Simulation summary

| Formula | Space group | System | measured | Theory | Computed band gap [eV] |
|---|---|---|---|---|---|
| orthorhombic TiHfSrBaO$_6$ | #25 | - | - | HSE | 4.1 |
| tetragonal TlPd$_5$Se | #123 | same cell size and shape as Pd$_5$CaSe | - | GGA-PBE | 0.0 |
| orthorhombic mercury thiogallate | #39 | - | HgGa2S4 (I-4): band gap 2.84 eV (300 K, same data interpreted as direct gap, unpolarized, optical measurements) | HSE06@PBE | 2.0 |
| monoclinic BST50 | #8 | +1% equibiaxial strain in (001) | Ba0.5Sr0.5TiO3 (alloy, Pm-3m): optical gap 3.05 eV (film, spin-coated at 5500 rpm on Si, annealed at 850 C, Tauc plot from reflectance) | HSE | 3.6 |
| hexagonal NbTaN$_2$ | #187 | under biaxial strain of +3% in the (0001) plane, other dimensions fixed | - | rev-vdW-DF2 | 0.0 |
| Li2TaNbO6 | R3 | - | - | PBEsol+U | 3.5 |
| 4H-SiC | P63mc | +2% uniaxial strain along [0001] | unstrained SiC (4H, P63mc): band gap 3.2 eV (scanning tunnelling spectroscopy) | GGA-PBEsol | 2.0 |
| hexagonal sodium sulfide | #194 | under an applied pressure of 8 GPa | - | PBEsol+D3(BJ) | 2.5 |
| orthorhombic Al$_4$P$_2$AsSb | #25 | +0.5% [100] uniaxial strain | - | PBE0@PBE | 1.9 |
| Zr$_4$S$_5$Se$_3$ | - | freestanding sheet | - | DFT-LDA | 0.5 |
| monoclinic cuprous aluminum tetrachloride | #10 | -2.4% [100] uniaxial strain | unstrained CuAlCl4 (P-42c): optical gap 4.3 eV (powder, diffuse reflectance edge) | DFT-LDA | 1.7 |
| tetragonal Ni$_5$PtCo$_2$ | #123 | - | - | GGA-PBEsol | 0.0 |
| hexagonal VWSe$_2$Te$_2$ | #187 | spin-paired calculation | - | DFT-LDA | 0.0 |
| rhombohedral cesium oxide | #166 | +1.5% [1$\bar{1}$00] uniaxial strain | unstrained Cs2O (R-3m): band gap 2.0 eV (approximate) | HSE06@PBE | 1.8 |
| hexagonal Na$_6$GeTe | #187 | - | - | HSE | 0.0 |
| cubic stannous fluoride | #225 | - | - | HSE06@PBE | 4.5 |
| HfSiC2 | P-6m2 | - | - | r²SCAN+rVV10 | 0.0 |
| RbAgO | P4/nmm | - | - | DFT-LDA | 0.4 |
| orthorhombic GeTiO$_4$ | #65 | same cell size and shape as GeSiO$_4$ | - | HSE | 3.3 |
| Sc4InAlN6 | C2/m | -2% uniaxial strain along [001] | - | PBE0 | 2.7 |
| monoclinic Sn$_2$Ge$_2$SeTe$_3$ | #8 | uniaxially strained by +1.6% along [001], zero transverse strain | - | GGA-PBE | 0.4 |
| trigonal MoTiSe$_4$ | #164 | same cell size and shape as WMoSe$_4$ | - | optB86b-vdW | 0.0 |
| tetragonal niobium nitride | #109 | - | NbN (δ, cubic, Fm-3m): band gap 0 eV (a metal, no gap) | SCAN | 0.5 |
| trigonal Si$_3$H | #164 | under biaxial strain of +2% in the (0001) plane, other dimensions fixed | - | GGA-PBE | 0.9 |